Task: estimate the GGA-PBEsol result for hexagonal Y2Ni2Br (P63/mmc, #194).
Answer: formation energy -0.80 eV/atom

Q: What does r²SCAN give for tetragonal PbCdF4 (P4/mmm, #123)?
A: The formation energy is -2.50 eV/atom.

Task: estimate the r²SCAN result for rhombohedral Sc6WO12 (R-3, #148).
Answer: formation energy -3.56 eV/atom
In the lab, Sc6WO12 (R-3) shows a formation enthalpy of -6577.2 kJ/mol.

Task: estimate the r²SCAN+rVV10 result for rhombohedral Mg2GaTaO6 (R3, #146).
Answer: formation energy -2.87 eV/atom

Q: What does r²SCAN+D4 give for Ag2ZnBr4 (Fddd)?
A: The formation energy is -0.66 eV/atom.

Q: What does r²SCAN give for K2Zn2O3 (P21/c)?
A: The formation energy is -1.55 eV/atom.

Q: What does r²SCAN give for orthorhombic KPbLaF6 (Imm2, #44)?
A: The formation energy is -3.51 eV/atom.

Q: What does r²SCAN give for defect chalcopyrite ZnGa2Te4?
A: The formation energy is -0.47 eV/atom.

Task: estimate the r²SCAN result for monoclinic Sc2Hf (C2/m, #12).
Answer: formation energy 0.02 eV/atom

Task: estimate the r²SCAN+rVV10 result for hexagonal PbCuI3 (P63mc, #186).
Answer: formation energy -0.47 eV/atom

Task: estimate the r²SCAN+rVV10 result for monoclinic Nb2Mo3O14 (Cm, #8).
Answer: formation energy -2.37 eV/atom

Q: What does r²SCAN give for rhombohedral GaAlF6 (R-3, #148)?
A: The formation energy is -3.38 eV/atom.

Task: estimate the r²SCAN result for trigonal RbAl(SeO4)2 (P-3, #147).
Answer: formation energy -1.50 eV/atom

Q: What does r²SCAN give for orthorhombic WB?
A: The formation energy is -0.36 eV/atom.
Experiment gives WB (tetragonal, I41/amd) a formation enthalpy of -71.1 kJ/mol (298 K).

Task: estimate the r²SCAN result for tetragonal RhIr2Pt2 (I4/mmm, #139).
Answer: formation energy 0.02 eV/atom

Task: estimate the r²SCAN result for tetragonal PbPtS2 (P4212, #90).
Answer: formation energy -0.50 eV/atom

Q: What does r²SCAN give for A-type Eu2O3?
A: The formation energy is -3.11 eV/atom.
Experiment gives Eu2O3 (Ia-3) a formation enthalpy of -1663 kJ/mol (solution calorimetry in HCl).

Task: estimate the r²SCAN result for orthorhombic Tm2S3 (Pnma, #62).
Answer: formation energy -2.38 eV/atom

Task: estimate the r²SCAN result for RbCuH2 (R-3m).
Answer: formation energy -0.01 eV/atom

Task: estimate the vdW-DF3-opt2 result for Th3N2S2F2 (I-4m2).
Answer: formation energy -2.70 eV/atom

Q: What does r²SCAN+rVV10 give for Ba2CuO2Br (Pmmn)?
A: The formation energy is -2.22 eV/atom.

Task: estimate the r²SCAN result for pyrochlore WO3.
Answer: formation energy -2.26 eV/atom
Measurements on WO3 (monoclinic, P21/c) find a formation enthalpy of -842.7 kJ/mol, or -2.184 eV/atom (298 K).

Task: estimate the r²SCAN+rVV10 result for monoclinic Li2SnS3 (C2/m, #12).
Answer: formation energy -1.07 eV/atom

Q: What does GGA-PBEsol give for tetragonal Sc2Rh4PtB2Te (P4/mbm, #127)?
A: The formation energy is -0.73 eV/atom.